Calculated properties

cubic barium yttrium tantalate by r2SCAN → theoretical band gap 4.00 eV; vs measured: band gap 4.6 eV (powder, diffuse reflectance)
Ag1 In1 Mg1 Se3 (C222) by HSE06 → theoretical direct band gap 1.46 eV
Ag2 Cd1 S3 Se1 Si1 (Pc) by HSE06 → theoretical band gap 2.32 eV
TiTe5 (Cmcm) by a learned potential, harmonic, on a structure that the potential relaxed and DFT didn't → frequency of the softest zone-centre optic mode with a machine-learning interatomic potential (negative when imaginary) 26 cm⁻¹, MLIP highest zone-center phonon frequency without the non-analytical correction 277 cm⁻¹, lowest phonon frequency at cell-doubling wavevectors from a machine-learning potential (negative if imaginary) 4 cm⁻¹, imaginary soft-mode frequency from an ML potential (most negative value, 0 if none) 0 cm⁻¹, upper limit of the phonon spectrum predicted by an ML potential 278 cm⁻¹, average phonon frequency from a machine-learning interatomic potential 122 cm⁻¹
Si4 Ti5 (P41212), pH: 7 by a Pourbaix diagram (r2SCAN, with tabulated energies of ions and oxides) → Gibbs free energy relative to the stable Pourbaix phases at 1.23 V and pH 7 8.30 eV per atom, fraction of non-O, non-H atoms dissolved or released as gas at pH 7 and 1.23 V 44 %, volume of O-bearing solid corrosion products normalized to the volume of material consumed (pH 7, 1.23 V) 1.1
Cd1 Mg2 Te5 Zn2 (C2) by r2SCAN+rVV10 → magnetization M 0.00 μB per atom
silver orthothiophosphate (Pmn21) by HSE06 → valence band complexity factor Nv*K* from HSE06 1.2, hole mass mh along the lowest-mass direction with the HSE06 hybrid functional 0.56 mₑ, mh* in the heaviest direction (HSE06) 2.82 mₑ, minimum vertical separation between the two highest valence bands near the VBM (HSE06) 0.24 eV, assured p-type complexity factor at the HSE06 level 1.2, assured valence-band density of states effective mass at the HSE06 level 1.12 mₑ
Fe5Co4Ge (R-3m) by r2SCAN → crystal density 8.52 g/cc, E_hull (compound itself excluded from the hull) 8 meV per atom, E_coh per atom 4.79 eV per atom, D(EF) 0.24 per eV per atom